Computed values

With PBE, we obtain for the Al2In3As4Sb(010) surface (Cm) (4.3 Å thick film) an IP of 5.26 eV.

Calculations on O(N) (site 4 of 4) in Zr5HfN6 (Pmmm) (site fraction 1/12) with PBE (remark: doubtful: it includes the strain energy of another functional's geometry) yield a substitutional energy of -1.46 eV.

With PBE, we obtain for the (100) surface of Mg3Zn2O5 (C2/m) (8.7 Å film) a γ_surf of 2.38 J m-2.

Calculations on the NiPdGe2(010) surface (Pmc21) (12.0 Å thick film) with PBE yield a DOS within ~0.2 eV of EF of 0.457 states/eV per atom.

Calculations on a neutral Ag-on-Al antisite in AgCuAl (P3m1) (27-atom cell, from the pure elements) with PBEsol yield an E_f of 0.36 eV.

Calculations on Ga substituting for Ti (site 3 of 3) in Ba2SrTi3O9 (P4mm) (1 in 6) with PBE0 yield a calculated HOMO-LUMO energy gap ΔEHL of 0.000 eV.

Calculations on the Sn2CuCo(11-20) surface (P-3m1) (7.9 Å thick film) with PBEsol yield a calculated energy band gap of 0.00 eV.

Calculations on neutral V(Cr) in CrMoS2Se2 (P3m1) (periodic cell with 24 atoms) with HSE06 (remark: doubtful: the moment doesn't fit the electron count, so bands are partly filled on this k-mesh) yield a calculated HOMO-LUMO energy gap ΔEHL of 0.000 eV, a net spin magnetization integrated over the cell of 4.5 Bohr magnetons and a largest on-site spin moment of 2.531 Bohr magnetons.

Calculations on Ru3Mo (P63/mmc) with PBE yield a DOS within ~0.2 eV of EF of 1.018 states/eV per atom.

With PBE, we obtain for Al2Zn2Pt7Pd5 (I-42m) a DOS within ~0.4 eV of EF of 0.747 states/eV per atom.

Calculations on the Ni4CaSrAs4(010) surface (C2/m) (6.1 Å thick film) with PBEsol yield a DOS within ~0.2 eV of EF of 0.596 states/eV per atom.

Calculations on Ga(Fe) (site 2 of 2) in Ni4Fe3 (R-3m) (16.7% Ga substitution) with PBEsol yield a unit-cell parameter a of 2.498 angstrom, a c lattice constant of 42.33 angstrom, an average bond length at the dopant site (12 nearest neighbors) of 2.491 angstrom and a change in cell volume per atom of 1.681 %.

Calculations on the indium(III) antimonide(010) surface (Pmmn) (8.8 Å thick film) with MACE-MPA-0 (machine-learned potential) yield a γ_surf of 0.27 J m-2.

Calculations on As2Te3 (C2/m) with PBE+D3(BJ) yield a mean layer spacing of 6.989 angstrom.

Calculations on YSc2AlN4 (Pmmm) with PBE yield a heat of formation of -1.81 eV atom⁻¹.

With PBEsol, we obtain for ordered Na0.25Li0.75F (Pm-3m) a highest phonon frequency at q = 0 for the cell used in the calculation of 467.6 cm^-1 and a mixing enthalpy with respect to Fm-3m LiF and Fm-3m NaF of 71.34 meV atom⁻¹.

Calculations on FeCoNi (I4mm) with PET-OMat-S (machine-learned potential) yield a cell volume per atom of 11.1 Å³ per atom.

Calculations on P(Se) (next to 3 Hf) in ZrHfS2Se2 (P3m1) (site fraction 1/8) with PBE+D3(BJ) (remark: doubtful) yield a net spin magnetization integrated over the cell of 0.305 Bohr magnetons and a largest on-site spin moment of 0.053 Bohr magnetons.

Calculations on neutral V(Hf) (site 2 of 2) in SnZrHf2O8 (Pmmm) (periodic cell with 24 atoms) with HSE03 yield a calculated HOMO-LUMO energy gap ΔEHL of 0.546 eV, a net spin magnetization integrated over the cell of 4 Bohr magnetons and a largest on-site spin moment of 0.673 Bohr magnetons.

With PBE, we obtain for MgZnSi2O6 (R3) a longitudinal wave speed cL in a polycrystal of 8.688 km/s, a vt (polycrystal) of 4.820 km/s and a Debye temperature derived from elastic moduli of 766.6 K.

As measured, BiSI (Pnma) has an electron affinity of 4.3 eV (film, nanostructure, UPS ionisation energy minus optical gap). Calculations on a (010) slab of demicheleite-(I) (bismuth sulfide iodide) (6.2 Å thick film) with PBEsol yield an E_vac − E_CBM of 4.12 eV.

With PBE, we obtain for strontium subnitride (R-3m) (remark: doubtful: it includes the strain energy of another functional's geometry) a heat of formation of -0.55 eV atom⁻¹.

With r2SCAN, we obtain for Mg7La (P4/mmm) (under +2% of biaxial strain in the (001) plane) a DOS within ~0.4 eV of EF of 0.478 states/eV per atom.

With PBE+D3(BJ), we obtain for HfSTe (P3m1) a unit-cell parameter a of 3.734 angstrom, a c lattice constant of 6.241 angstrom, a ρ of 7.452 g cm⁻³, a mean nearest-neighbour (NN) spacing of 2.647 angstrom and a mean layer spacing of 6.241 angstrom.